Simulation summary

HSE06@PBE predicts that NbNO [I41md] (-1% axial strain in the [110] direction) has a calculated E_g of 2.47 eV. Experiment gives NbNO (P21/c) an optical gap of 2.1 eV (at an unstated temperature, on a film).

rev-vdW-DF2 gives hexagonal GeSb4Te7 [P-3m1] (remark: doubtful: the gap is so narrow that the bands may be crossed or inverted) a calculated E_g of 0.12 eV. In the lab, GeSb4Te7 (amorphous) shows an optical gap of 0.5 eV (film, optical transmission).

r²SCAN gives PdMg [Pm-3m] (using the MgAg cell parameters) a calculated E_g of 0.00 eV.

r²SCAN gives NiCo3Si8 [Cmmm] (-1% axial strain in the [010] direction) a calculated E_g of 0.00 eV.

PBEsol0 gives AlLiO2 [P3m1] a calculated E_g of 4.25 eV.

HSE predicts that FeCaSi2O6 hedenbergite (spin-polarized, FM) has a calculated E_g of 3.43 eV.

GW (G0W0 from PBE) predicts that ordered InP0.75As0.25 [Cm] has a calculated E_g of 0.88 eV.

rSCAN gives Hf2Nb2Mo2C5 [Cm] a calculated E_g of 0.00 eV.

PBE0 gives ordered Sn0.25Ge0.75Se [Pm] a calculated E_g of 1.77 eV.

PBE+D3(BJ) gives 1T-SnSSe a calculated E_g of 0.75 eV. In the lab, SnSSe (alloy, P-3m1) shows a band gap of 1.59 eV (nanostructure, diffuse reflectance).

r²SCAN predicts that ordered In0.125Ga0.875P [P3m1] ((0001) biaxial strain, ε = +1%) has a calculated E_g of 1.20 eV.

GGA-PBE gives ordered NbW0.5Mo1.5 [Cmm2] ((001) biaxial strain, ε = -1%) a calculated E_g of 0.00 eV.

HSE predicts that Sc2MgS4 [Fd-3m] (input structure in space group I-42d) has a calculated E_g of 2.62 eV. Measurements on it find a band gap of 3.0 eV (powder, 300 K, optical).

GGA-PBE gives Nb2Pb2O7 [Fd-3m] a calculated E_g of 1.08 eV.

r²SCAN predicts that Cd2BaP2 [P-3m1] (ε_biax = +1% in the (11-20) plane, all other strains zero) has a calculated E_g of 0.89 eV. Experiment gives unstrained Cd2BaP2 (P-3m1) a band gap of 1.46 eV (powder, photoluminescence).

GGA-PBE gives CrB-type CaSi [Cmcm] (-2% axial strain in the [010] direction) a calculated E_g of 0.00 eV.

HSE06@PBE predicts that Sn2Si3 [C2/m] (+1.2% shear strain between [001] and [010]) has a calculated E_g of 0.71 eV.

HSE06@PBE gives Ge5HfN8 [I-4] a calculated E_g of 2.76 eV.

HSE predicts that H4MgO2BrCl [Cm] (using the H4MnO2BrCl cell parameters) has a calculated E_g of 5.58 eV.

r²SCAN predicts that Ta2B [P-3m1] has a calculated E_g of 0.00 eV. As measured, Ta2B (C16 (Al2Cu type), I4/mcm) has a band gap of 0 eV (a metal, no gap).

optB86b-vdW gives NbTaAsP [Imm2] ((010) biaxial strain, ε = -3.6%) a calculated E_g of 0.00 eV.

LAK predicts that SnGe5 [P21] has a calculated E_g of 0.60 eV.

GGA-PBE gives Cs2HgInF6 [Fm-3m] (at 3 GPa) a calculated E_g of 0.00 eV.

HSE06@PBE gives In2GeSiO7 [Cm] (-3% [100] uniaxial strain, lateral dimensions fixed) a calculated E_g of 4.39 eV.

RPBE gives CsAsF6 [R-3] (using the CsSbF6 cell parameters) a calculated E_g of 4.32 eV.

r2SCANh gives rhombohedral BaTiO3 [R3m] (+2.4% biaxial strain in the (0001) plane, other dimensions held) a calculated E_g of 3.91 eV. Experiment gives unstrained BaTiO3 (perovskite, P4mm) a band gap of 3.3 eV (approximate).

GLLB-SC predicts that ordered Sn0.5Si0.5O2 [Cmmm] ((010) biaxial strain, ε = +0.5%) has a calculated E_g of 4.34 eV.

GGA-PBEsol gives ZnPd2Ti [P4/mmm] ((001) biaxial strain, ε = +2%) a calculated E_g of 0.00 eV.

GGA-PBE predicts that ordered Hf0.5Zr0.5O2 [C2/m] has a calculated E_g of 4.11 eV.

GGA-PBE predicts that cubic RbGeI3 has a calculated E_g of 0.59 eV.

GGA-PBEsol gives Hg3SSe2 [P-3m1] (using the Cd3SSe2 cell parameters) a calculated E_g of 0.00 eV.

GFN1-xTB (tight binding) predicts that ordered Sn0.125Ge0.125Si0.75 [Amm2] (+1.6% axial strain in the [010] direction) has a calculated E_g of 0.00 eV.